Computed values

We ran PBE+D3(BJ) on tungsten molybdenum sulfide (WMoS4) [#6] (-1% (001) biaxial strain) and found that its static dielectric constant is 12.4. We ran DFT (PBEsol) on zirconium titanium tin selenide (ZrTiSn2Se8) [#10] (remark: doubtful: it includes the strain energy of another functional's geometry) and found that its formation energy is -0.73 eV/atom. When niobium monophosphide (NbP) [#109] is calculated with DFT (PBE), the lowest optical phonon at the zone centre (negative if imaginary) is 179.7 cm⁻¹. We ran SevenNet-0 (machine-learned potential) on intermetallic Ir2CoAl3 [#12] (+2.4% uniaxial deformation along [010]) and found that its volume is 13.2 Å³/atom. We ran DFT (PBE) on WGeSi [#107] and found that its elastic constant C13 is 92.04 GPa, its elastic constant C33 is 414.2 GPa and its elastic constant C44 is 163.6 GPa. When copper tin telluride (Cu2SnTe3) [#9] is calculated with DFT (PBE), the formation energy is -0.14 eV/atom. When Cu2SnTe3 (phase not stated) is measured, the formation enthalpy is -118.7 kJ/mol (298 K, EMF). We ran DFT-LDA on YGa2AlN4 [P-42m] (remark: doubtful: it includes the strain energy of another functional's geometry) and found that its formation energy is -1.06 eV/atom. We ran DFT (PBE) on europium tin nitride (EuSnN2) [#156] (-0.8% (0001) biaxial strain) and found that its lattice constant a is 3.725 Å, its lattice constant c is 6.078 Å, its density is 6.790 g/cm³, its mean distance to the nearest neighbour is 2.167 Å, its shortest distance from N to its first shell of neighbours is 2.054 Å and its longest distance from N to its first shell of neighbours is 2.526 Å. We ran DFT (PBEsol) on HfTi3Si2Ge2 [#6] and found that its density of states within about 0.2 eV of the Fermi level is 0.294 states/eV per atom. When an atomically thin sheet of mercury zinc chloride (HgZnCl4) (uniaxial ΔL/L_0 = +3% along the in-plane direction orthogonal to a shortest lattice vector) is calculated with DFT (PBE), the energy relative to the unstrained cell is 1.150 meV/atom and the uniaxial stress, positive in tension is 0.300 N/m. When alpha-PbO2-type stannic oxide [#60] is calculated with PBE0@PBE, the theoretical band gap is 3.71 eV. Experimentally, SnO2 (Pbcn) has a band gap of 3.74 eV (film, optical transmission). When ScB2 [P6/mmm] (on the lattice of YB2) is calculated with DFT (PBEsol), the lowest optical phonon at the zone centre (negative if imaginary) is 271.2 cm⁻¹. When C15 TaV2 [Fd-3m] is calculated with DFT (r2SCAN), the formation energy is -0.12 eV/atom. We ran rSCAN on Si2GeC [#115] (+0.8% uniaxial deformation along [110]) and found that its density of states within about 0.2 eV of the Fermi level is 0.176 states/eV per atom and its mean Fermi velocity is 4.904 10⁵ m/s. We ran rVV10 on nickel diiodide (NiI2) [#12] (-0.8% uniaxial deformation along [100]) and found that its largest spin moment on one atom is 1.250 μB, its energy relative to the unstrained cell is 0.361 meV/atom and its uniaxial stress, positive in tension is -0.494 GPa. As measured, unstrained NiI2 (C2/m) has an ordered moment of 1.6 μB (for Ni, 4.2 K). When boron monoarsenide (BAs) [#194] (+3% biaxial (0001) strain at constant perpendicular cell length) is calculated with GFN1-xTB (tight binding), the theoretical band gap is 0.00 eV. When unstrained BAs (zincblende, F-43m) is measured, the band gap is 1.82 eV. We ran PET-OMAD-S (machine-learned potential) on CuGe4Se3Te2 [#160] and found that its elastic constant C11 is 63.94 GPa, its elastic constant C12 is 73.89 GPa, its elastic constant C13 is 39.50 GPa, its elastic constant C33 is 61.37 GPa and its elastic constant C44 is -15.30 GPa. We ran DFT (PBE) on rubidium hexafluorostannate(IV) (Rb2SnF6) [#164] (at the lattice parameters of Rb2GeF6) (remark: without LO-TO splitting) and found that its highest zone-center phonon frequency is 538 cm-1. We ran DFT (r2SCAN) on V4CN3 [#65] and found that its volume is 8.8 Å³/atom. When GeC3O8 [C2] is calculated with MACE-MPA-0+D3(BJ) (machine-learned potential), the formation energy is -1.20 eV/atom. When potassium sodium molybdenum fluoride (K2NaMoF6) [#225] is calculated with PW91, the largest spin moment on one atom is 2.514 μB. We ran optB88-vdW on intermetallic RuCo [#166] (remark: not the ground state; doubtful) and found that its net magnetic moment is 0.45 μB/atom. When cadmium(II) sulfide (CdS) [#186] (+1% (10-10) biaxial strain) is calculated with DFT-LDA, the theoretical smallest direct gap is 0.816 eV. Measurements on unstrained CdS (sphalerite, F-43m) find a band gap of 2.42 eV (298 K). When Zn2SSe [#156] (+0.75% (0001) biaxial strain) is calculated with DFT-LDA, the static dielectric constant is 9.4. We ran DFT (PBEsol) on cadmium mercury sulfide (CdHg4S5) [#44] and found that its bulk modulus is 60 GPa. We ran PET-OMat-S (machine-learned potential) on cesium barium tin iodide (Cs2BaSnI6) [#83] (remark: without LO-TO splitting) and found that its highest zone-center phonon frequency is 129 cm-1. When Ge2SnTiO6 [P4/mmm] is calculated with AM05+U (remark: doubtful), the hole mass (harmonic mean over directions) is 1.415 m_e. We ran MACE-MPA-0 (machine-learned potential) on rock salt germanium monoselenide and found that its volume is 22.7 Å³/atom. Measurements on GeSe (Pnma) find a volume of 22.57 Å³/atom (diffraction). We ran DFT (PBEsol) on zirconium nickel telluride (Zr6NiTe2) [#189] (+3.6% (0001) biaxial strain) and found that its strain normal to the (0001) plane is -3.165 %. We ran SCAN on a sheet of ScGe2SbS5 (+0.5% biaxial strain in its plane) and found that its theoretical band gap is 0.99 eV. We ran DFT (PBEsol) on intermetallic CoPd [#156] (+0.75% uniaxial deformation along [1-100]) and found that its density of states within about 0.2 eV of the Fermi level is 0.937 states/eV per atom, its spin polarisation near the Fermi level is -67.34 %, its largest spin moment on one atom is 1.941 μB, its energy relative to the unstrained cell is 0.555 meV/atom and its uniaxial stress, positive in tension is 1.863 GPa. When unstrained CoPd (alloy, Fm-3m) is measured, the ordered moment is 2 μB (for Co, neutron diffuse scattering). We ran DFT (PBEsol) on CsBa2AsBr2 [#187] and found that its bulk modulus is 23 GPa.